Simulation summary

DFT (PBE) predicts that SnPbTe2 [P4/mmm, No. 123] has a ρ_calc of 7.065 g/cm3, an average nearest-neighbor distance of 3.244 angstrom, an average distance from Sn to its 6 nearest neighbors of 3.244 angstrom and an average distance from Pb to its 6 nearest neighbors of 3.244 angstrom. vdW-DF-C09 gives the (100) surface of NbMoPd2Si2 [Pmn21] (7.4 Å film) (remark: doubtful: it includes the strain energy of another functional's geometry) a surface energy of 2.7 J m-2. optB88-vdW predicts that rock-salt ZnSe has a volume of 20 Å³ per atom. Measurements on ZnSe (F-43m) find a volume of 22.55 Å³/atom (diffraction). DFT (PBEsol) gives a neutral missing Ge atom (v_Ge) (next to 2 Ge and 2 Si) in Sn2Ge3Si3 [P1, No. 1] (cell size N_atoms = 32) an average outward relaxation of the first-neighbor shell around the defect of -0.582 angstrom and a maximum displacement of a host atom from its unrelaxed position of 2.060 angstrom. DFT (PBEsol) gives the CuPt-ordered InGaP2(11-20) surface (t_film = 8.0 Å) a surface energy of 0.7 J m-2. DFT-LDA predicts that the MgZnSSe(11-20) surface [P3m1, No. 156] (t_film = 8.1 Å) (remark: doubtful: it includes the strain energy of another functional's geometry) has a surface energy of 0.5 J m-2. PET-OMat-S (machine-learned potential) gives P substituting for C in Ge3C [P-4m2] (1 in 8) a substitutional energy of -1.4 eV. DFT (PBE) predicts that δ′-NbN [P63/mmc] has an enthalpy of formation of -1.1 eV per atom. In experiments on NbN (phase not stated), the formation enthalpy is -59 kcal/mol (298 K).